DFT results

| formula | symmetry | case | theory | remark | result | lab value |
|---|---|---|---|---|---|---|
| CoAlO3 | C2/m | nonmagnetic calculation | r2SCAN+U | - | formation energy from the elements -2.2 eV/atom | - |
| B2 RuGa (2 1 1) | - | - | r2SCAN | - | specific surface energy 2.2 J/m2 | - |
| MgZnBeO3 | Cc | - | r2SCAN | - | magnetic moment 0.0 Bohr magnetons per atom | - |
| CrPoI | P21/m | - | HSE06 | - | calculated lowest direct bandgap 1.35 eV | - |
| Ca5GeP2 | I4/mcm | - | r2SCAN | - | magnetic moment 0.0 Bohr magnetons per atom | - |
| BaY2Bi2O | P4/mmm | - | r2SCAN+rVV10 | - | magnetic moment 0.0 Bohr magnetons per atom | - |
| CdFeO3 | Pnma | - | r2SCAN | the magnetic order is undecided | maximum atomic magnetic moment μ_max 3.19 Bohr magnetons; saturation magnetisation μ_0M_s 0.00 T; absolute spin polarisation at the Fermi level 0.00 %; energetic preference for ferromagnetism over the lowest-lying alternative ordering -1 meV per magnetic atom | - |
| NiFe2B2N2Se2S | Pc | - | r2SCAN | - | calculated E_gap 0.0 eV | - |
| SrP2Se6 | P1 | - | r2SCAN | - | formation energy from the elements -0.6 eV/atom | - |
| lithium hydroxide (LiOH) | P4/nmm | - | SCAN | - | V/N 9 Å3/atom | volume 9.08 Å³/atom (diffraction) |
| SrGeIrO6 | P312 | - | r2SCAN | the magnetic order is undecided | maximum atomic magnetic moment μ_max 1.08 Bohr magnetons; saturation magnetisation μ_0M_s 0.00 T | - |
| CuNiFeKrS4 | P21/m | - | r2SCAN+rVV10 | - | V/N 20 Å3/atom | - |